First-principles data

| formula | space group | system | experiment | method | remark | result |
|---|---|---|---|---|---|---|
| Rh3Ti5 | P4/mmm, #123 | - | - | MACE-MPA-0 (machine-learned potential) | - | lowest optical phonon at the zone centre (negative if imaginary) 73.53 cm⁻¹ |
| GaCuSi2O6 | R3, #146 | +1% isotropic strain within the (0001) plane | - | r²SCAN | - | volume 9.0 Å³ per atom |
| WMn2Ge | P4/mmm | +2.25% biaxial strain in the (001) plane | - | HSE06 | - | density of states within about 0.2 eV of the Fermi level 0.149 states/eV per atom |
| Be3N2 (beryllium nitride) | P6_3/mmc, #194 | - | Be3N2 (Ia-3): band gap 3.8 eV (film, ellipsometry) | rMS-RPBEl | - | calculated smallest direct gap 4.968 eV |
| HfBaSb2O8 | P-3m1, #164 | - | - | HSE06 | - | calculated band gap 4.27 eV |
| AlNi6Cr | P4/mmm, #123 | at the lattice parameters of CrNi6Sn | - | MS0 | - | density of states within about 0.2 eV of the Fermi level 0.842 states/eV per atom; spin polarisation near the Fermi level 21.79 % |
| ScTe (scandium monotelluride) | P6_3/mmc, #194 | +2% isotropic strain within the (0001) plane | - | GAM | - | density of states within about 0.2 eV of the Fermi level 0.635 states/eV per atom; energy relative to the unstrained cell 0.486 meV/atom; mean in-plane stress, positive in tension 0.444 GPa |
| Ba2AlAgO4 | P4/mmm | - | - | SevenNet-0 (machine-learned potential) | - | lowest optical phonon at the zone centre (negative if imaginary) 77.65 cm⁻¹ |
| PtRh2Cd6 | P-3m1, #164 | - | - | mBEEF | - | density of states within about 0.2 eV of the Fermi level 0.359 states/eV per atom |
| C3H5NO2 | P-1, #2 | - | - | OFR2 | doubtful: it includes the strain energy of another functional's geometry | formation energy -0.46 eV per atom |
| Co2Pt3Mo3 | Pmm2, #25 | shear strain of +1.5% between the [001] and [100] directions | - | MACE-MPA-0 (machine-learned potential) | - | energy relative to the unstrained cell 1.000 meV/atom; shear stress 1.479 GPa |
| GeC (germanium carbide) | Imm2, #44 | at the lattice parameters of SiC | - | SOGGA | - | calculated band gap 0.00 eV |
| Al2Mn | P4/mmm, #123 | - | - | RPA@PBEsol | doubtful: it includes the strain energy of another functional's geometry | formation energy -0.21 eV per atom |
| K2TaSBr5 | I4mm | - | - | CAM-B3LYP | - | calculated band gap 5.70 eV |
| orthorhombic silver aluminum oxide | - | -0.5% isotropic strain within the (001) plane | - | HSE06 | - | calculated smallest direct gap 2.651 eV; median energy of the optical transitions 10.04 eV |
| C8H4Cr2Se8P2 | Cmce, #64 | - | - | r²SCAN+rVV10 | - | density 2.735 g/cm³; mean distance to the nearest neighbour 1.632 Å; lattice constant a 14.69 Å; lattice constant b 12.91 Å; lattice constant c 11.49 Å; mean distance from the Se site to its first shell of neighbours 1.690 Å |
| NbTiN2 | P4/mmm, #123 | - | - | LDA | - | volume 9.9 Å³ per atom |
| Pb4Cd2Se3Te3 | Cm | at 1.5 GPa | - | CHGNet 0.3.0 (machine-learned potential) | - | volume 29.5 Å³ per atom |
| Ni3Ti4 | P6/mmm, #191 | - | - | MACE-MPA-0 (machine-learned potential) | - | bulk modulus 148 GPa |
| Ni2Pt3Fe2 | R3m, #160 | - | - | MACE-MPA-0 (machine-learned potential) | without LO-TO splitting | highest zone-center phonon frequency 256 cm⁻¹ |
| wurtzite lithium bromide | - | at a pressure of 4.5 GPa | - | PBEsol | - | change in volume -14.29 % |
| Mg4HgS5 | R-3m | - | - | HSE06 | - | calculated smallest direct gap 2.257 eV |
| Rb2KCs3Se6 | Imm2, #44 | - | - | B1WC | - | calculated smallest direct gap 2.574 eV |
| Ru2TaP2 | P-3m1, #164 | at the lattice parameters of TaNi2P2 | - | r²SCAN | - | density of states within about 0.2 eV of the Fermi level 0.553 states/eV per atom |
| LaSb | F-43m | - | - | r²SCAN | - | energy relative to the Pm-3m structure 234.2 meV/atom |
| C15 Al2Sc | - | - | - | revTPSS | - | density of states within about 0.2 eV of the Fermi level 0.616 states/eV per atom |
| ordered SnS1.5Se0.5 | P-1, #2 | - | - | rev-vdW-DF2 | - | volume 24.4 Å³ per atom |
| PNbO4 | C2/c, #15 | - | - | PBEsol | - | volume 13.3 Å³ per atom |
| TiIn2F6 | P-3m1, #164 | +2.4% strain applied along the [1-100] axis | - | HSE06 | - | mean transverse strain -1.101 % |
| PdCu3Ca2Ge2P2 | C2, #5 | +0.8% isotropic strain within the (001) plane | - | r²SCAN | - | density of states within about 0.2 eV of the Fermi level 0.255 states/eV per atom; energy relative to the unstrained cell 0.949 meV/atom; mean in-plane stress, positive in tension 1.256 GPa |
| Al4AgPt2Co | Pmmm, #47 | - | - | PBEsol | - | formation energy -0.61 eV per atom |
| NiV2TiSi2 | R-3m, #166 | -4.5% isotropic strain within the (0001) plane | - | r²SCAN | - | energy relative to the unstrained cell 30.73 meV/atom; mean in-plane stress, positive in tension -6.374 GPa |